Q: What does MACE-MPA-0+D3(BJ) (machine-learned potential) give for Sn3Pb2CaO9 [P4mm, No. 99] (remark: without LO-TO splitting)?
A: The highest zone-center phonon is 721 cm⁻¹.

Task: estimate the PBEsol result for RhCo [P-6m2] (+3% biaxial strain in the (0001) plane) (remark: without LO-TO splitting).
Answer: highest zone-center phonon 278 cm⁻¹

Task: estimate the PBEsol result for InNaSe2 [R-3m, No. 166] (+2.4% [1-100] uniaxial strain) (remark: without LO-TO splitting).
Answer: highest zone-center phonon 198 cm⁻¹

Task: estimate the Tersoff (force field) result for SiGe [R-3m, No. 166] (-1% [11-20] uniaxial strain) (remark: without LO-TO splitting).
Answer: highest zone-center phonon 504 cm⁻¹
As measured, Si0.5Ge0.5 (diamond-type random alloy, Fd-3m) has a highest zone-centre phonon of 490 cm⁻¹ (film, 300 K, Raman scattering).

Task: estimate the PBE result for In2AsP [P-4m2, No. 115] (-2% [001] uniaxial strain) (remark: without LO-TO splitting).
Answer: highest zone-center phonon 282 cm⁻¹

Task: estimate the r²SCAN result for L12 ZrIr3 [Pm-3m] (remark: without LO-TO splitting).
Answer: highest zone-center phonon 206 cm⁻¹

Task: estimate the PBEsol result for TiHfSr2O6 [I4/m, No. 87] (remark: without LO-TO splitting).
Answer: highest zone-center phonon 817 cm⁻¹

Task: estimate the PET-MAD-S 1.6 (machine-learned potential) result for an ultrathin sheet of arsenic trisulfide (uniaxial strain ε_yy = -1%, y in-plane and ⊥ shortest lattice vector) (remark: doubtful: it relaxed to a cell whose proportions differ from the given one's by over 8%; without LO-TO splitting).
Answer: highest zone-center phonon 391 cm⁻¹

Task: estimate the PBE result for Zn4CdSSe4 [R3m, No. 160] (remark: without LO-TO splitting).
Answer: highest zone-center phonon 300 cm⁻¹

Task: estimate the PET-OMat-S (machine-learned potential) result for Y3C2Br [P-3m1, No. 164] (biaxial ε_∥ = -1.5%, (0001) plane) (remark: without LO-TO splitting).
Answer: highest zone-center phonon 528 cm⁻¹

Q: What does PET-OMat-S+D3(BJ) (machine-learned potential) give for Al3PAs2 [P63mc, No. 186] (remark: without LO-TO splitting)?
A: The highest zone-center phonon is 457 cm⁻¹.

Q: What does MACE-MPA-0 (machine-learned potential) give for TiTaBa2O6 [Fm-3m, No. 225] (remark: without LO-TO splitting)?
A: The highest zone-center phonon is 625 cm⁻¹.